DFT results

We ran PBEsol on LaTlS$_{2}$ in R-3m and found that its bulk modulus is 46 GPa.

We ran MACE-MPA-0+D3(BJ) (machine-learned potential) on LaAlS$_{3}$ in R-3c and found that its formation energy is -1.72 eV/atom.

When FeO in I4/mmm is calculated with r2SCAN (remark: not the ground state), the volume is 9.9 Å³/atom. Experimentally, FeO (R-3m) has a volume of 10.04 Å³/atom (12 K, diffraction).

When beta-Zn$_{2}$V$_{2}$O$_{7}$ in C2/m ([010], [100] shear strain component = +3.6%) is calculated with GLLB-SC, the calculated smallest direct gap is 4.045 eV.

When Ca6TaSO7 in F-43m is calculated with HSE06, the density of states within about 0.4 eV of the Fermi level is 0.270 states/eV per atom.

We ran r2SCAN on Li$_{2}$AgIn in F-43m and found that its lattice constant a is 6.535 Å, its density is 5.631 g/cm³ and its mean distance to the nearest neighbour is 2.830 Å. Experimentally, it has a = 6.58 Å (X-ray powder diffraction).

We ran PBEsol on HfZr$_{7}$C$_{4}$O in R3m and found that its volume is 15.2 Å³/atom.

When ZrCu$_{2}$Pb in P6$_{3}$/mmc is calculated with HSE06 (remark: doubtful: it includes the strain energy of another functional's geometry), the formation energy is -0.13 eV/atom.

When ordered In$_{0.2}$Al$_{0.8}$As$_{0.2}$P$_{0.2}$Sb$_{0.6}$ in P1 (P1 chemical order, 60% hetero-pairs) is calculated with PBEsol, the energy relative to the Cm order is 0.407 meV/atom.

When Rb2Na3Br5 in C2/m (+1% uniaxial strain along [001]) is calculated with HSE06, the calculated smallest direct gap is 5.195 eV.

When PbHg$_{3}$SeTe$_{3}$ in Pmm2 is calculated with HSE06, the volume is 36.6 Å³/atom.

We ran HSE06 on MnAlO3 in R-3 (remark: not the ground state) and found that its largest spin moment on one atom is 3.759 μB.